When hexagonal KC₈ (#191) is calculated with DFT-LDA, the calculated VBM–CBM gap is 0.0 eV. When KC8 (Fddd) is measured, the band gap is 0 eV (a metal, no gap).
We ran GGA-PBE on a sheet of ZrTi3Te4P2 and found that its electron work function is 5.0 eV.